{"formula": "TaNbN", "sg": "P3m1, No. 156", "case": "vanadium replacing Ta, on 1 of 9 sublattice sites", "xc": "PBEsol", "lattice constant a [Å]": 3.086, "lattice constant c [Å]": 4.796, "mean distance from the doped site to its 3 nearest neighbours [Å]": 2.044, "change in volume per atom [%]": -1.041}
{"formula": "ordered In₀.₅Al₀.₅P", "sg": "P4̄m2, No. 115", "case": "Si replacing Al (SiAl), on 1 of 8 sublattice sites", "xc": "PBE", "lattice constant a [Å]": 4.032, "lattice constant c [Å]": 5.751, "mean distance from the doped site to its 4 nearest neighbours [Å]": 2.329, "change in volume per atom [%]": -0.201}
{"formula": "ordered Hf₀.₇₅Zr₀.₂₅S₁.₇₅Se₀.₂₅", "sg": "P1, No. 1", "case": "vanadium replacing Hf (site 2 of 3), on 1 of 6 sublattice sites", "xc": "PBE+D3(BJ)", "lattice constant a [Å]": 3.589, "lattice constant b [Å]": 6.216, "lattice constant c [Å]": 12.06, "mean distance from the doped site to its 6 nearest neighbours [Å]": 2.430, "change in volume per atom [%]": -2.968}
{"formula": "trigonal Te", "sg": "P3221", "case": "under +1% of biaxial strain in the (0001) plane", "xc": "PBE+D3(BJ)", "lattice constant a [Å]": 4.353, "observed": "unstrained Te (A8 (Se type), hexagonal, P3121): a = 4.457, c = 5.927 Å (298 K)"}
{"formula": "SnPtSe₄", "sg": "P3̄m1, No. 164", "case": "Cl replacing Se (ClSe) (next to 3 Pt), on 1 of 16 sublattice sites", "xc": "PBE+D3(BJ)", "lattice constant a [Å]": 3.812, "lattice constant c [Å]": 10.71, "mean distance from the doped site to its 3 nearest neighbours [Å]": 2.573, "change in volume per atom [%]": -0.251}
{"formula": "ordered Ba₀.₅Ca₀.₅F₂", "sg": "R3̄m, No. 166", "case": "Na replacing Ba (NaBa), on 1 of 4 sublattice sites", "xc": "PBE", "lattice constant a [Å]": 4.119, "lattice constant c [Å]": 20.45, "mean distance from the doped site to its 8 nearest neighbours [Å]": 2.609, "change in volume per atom [%]": -3.467}
{"formula": "Ge₂BiSbTe₅", "sg": "R3m, No. 160", "case": "Sc replacing Bi (ScBi), on 1 of 4 sublattice sites", "xc": "r²SCAN+rVV10", "lattice constant a [Å]": 4.217, "lattice constant c [Å]": 54.12, "mean distance from the doped site to its 6 nearest neighbours [Å]": 2.964, "change in volume per atom [%]": -0.695}
{"formula": "ZrSe₂", "sg": "Pca2₁, No. 29", "xc": "PBEsol", "lattice constant a [Å]": 6.665, "lattice constant b [Å]": 6.326, "lattice constant c [Å]": 6.370}
{"formula": "InGa₂As₃", "sg": "I4̄m2, No. 119", "xc": "PBE", "lattice constant a [Å]": 4.160, "lattice constant c [Å]": 17.77, "density [g/cm³]": 5.175, "mean distance to the nearest neighbour [Å]": 2.530, "mean distance from In to its 4 nearest neighbours [Å]": 2.645}
{"formula": "CaPbTi₂O₆", "sg": "P4mm, No. 99", "case": "In replacing Pb (InPb), on 1 of 4 sublattice sites", "xc": "PBE", "lattice constant a [Å]": 3.793, "lattice constant c [Å]": 9.279, "mean distance from the doped site to its 8 nearest neighbours [Å]": 2.606, "change in volume per atom [%]": -0.148}
{"formula": "SiO₂", "sg": "I4̄, No. 82", "xc": "PBE", "lattice constant a [Å]": 8.841, "lattice constant c [Å]": 5.061}
{"formula": "Al₂NP", "sg": "R3m, No. 160", "xc": "LDA", "lattice constant a [Å]": 3.421, "lattice constant c [Å]": 17.31, "density [g/cm³]": 2.809, "mean distance to the nearest neighbour [Å]": 2.012, "mean distance from Al to its nearest neighbour [Å]": 1.963}
{"formula": "MnNiTi₂O₆", "sg": "R3, No. 146", "case": "Cr replacing Ni (CrNi), on 1 of 4 sublattice sites", "xc": "PBE", "lattice constant a [Å]": 5.099, "lattice constant c [Å]": 14.10, "mean distance from the doped site to its 6 nearest neighbours [Å]": 2.024, "change in volume per atom [%]": 0.222}
{"formula": "Zn7InS8", "sg": "P3m1", "case": "far pair", "xc": "PBEsol", "lattice constant a [Å]": 7.667, "lattice constant c [Å]": 12.67, "shortest distance between the two In atoms [Å]": 5.572}
{"formula": "ordered CuInS₀.₅Se₁.₅", "sg": "C2, No. 5", "case": "Cl replacing Se (ClSe) (site 1 of 2), 8.33% Cl-doped", "xc": "LDA", "lattice constant a [Å]": 12.71, "lattice constant b [Å]": 5.648, "lattice constant c [Å]": 5.657, "mean distance from the doped site to its 4 nearest neighbours [Å]": 2.600, "change in volume per atom [%]": 0.753}
{"formula": "ordered Sn₀.₁₂₅Si₀.₈₇₅", "sg": "I4̄2m, No. 121", "case": "P replacing Si (PSi) (site 1 of 3), on 1 of 28 sublattice sites", "xc": "r2SCAN", "lattice constant a [Å]": 5.598, "lattice constant c [Å]": 10.97, "mean distance from the doped site to its 4 nearest neighbours [Å]": 2.352, "change in volume per atom [%]": -0.669}
{"formula": "SrBi₃", "sg": "Pm3̄m, No. 221", "xc": "PBEsol", "lattice constant a [Å]": 4.987, "density [g/cm³]": 9.569, "mean distance to the nearest neighbour [Å]": 3.526, "shortest distance between two atoms [Å]": 3.526, "observed": "a = 5.043 Å (AuCu3 structure, 300 K, powder XRD)"}
{"formula": "antiperovskite Sr₃PbO", "sg": "Pm3̄m, No. 221", "case": "F replacing O (FO), on 1 of 7 sublattice sites", "xc": "PBE", "lattice constant a [Å]": 5.224, "mean distance from the doped site to its 6 nearest neighbours [Å]": 2.721, "change in volume per atom [%]": 1.206}
{"formula": "Sr2NiMoO6", "sg": "I4/m", "case": "Cu substituting for Ni, 1 in 4", "xc": "PBEsol", "lattice constant a [Å]": 5.473, "lattice constant c [Å]": 7.948, "mean distance from the doped site to its 6 nearest neighbours [Å]": 2.044, "change in volume per atom [%]": 0.354}
{"formula": "CoPtSi₄", "sg": "R3̄m, No. 166", "case": "Ga replacing Pt (GaPt), 14.3% Ga-doped", "xc": "PBE", "lattice constant a [Å]": 3.903, "lattice constant c [Å]": 19.92, "mean distance from the doped site to its 8 nearest neighbours [Å]": 2.561, "change in volume per atom [%]": 0.629}
{"formula": "layered perovskite K₂NiF₄", "xc": "PBEsol", "lattice constant a [Å]": 3.983, "lattice constant c [Å]": 12.96, "observed": "a = 4.006, c = 13.076 Å (tetragonal, X-ray powder diffraction)"}
{"formula": "Ta2WMoS8", "sg": "Pmm2", "xc": "PBE+D3(BJ)", "lattice constant a [Å]": 3.226, "lattice constant b [Å]": 12.02, "lattice constant c [Å]": 5.592}
{"formula": "ordered Ge₀.₃₇₅Si₀.₆₂₅", "sg": "Cm, No. 8", "case": "Bi replacing Ge (BiGe) (site 3 of 3), 16.7% Bi-doped", "xc": "PBE", "lattice constant a [Å]": 13.26, "lattice constant b [Å]": 3.998, "lattice constant c [Å]": 6.935, "mean distance from the doped site to its 4 nearest neighbours [Å]": 2.697, "change in volume per atom [%]": 4.386}
{"formula": "InAl₂As₂Sb", "sg": "P3m1, No. 156", "xc": "r2SCAN", "lattice constant a [Å]": 4.210, "lattice constant c [Å]": 10.43}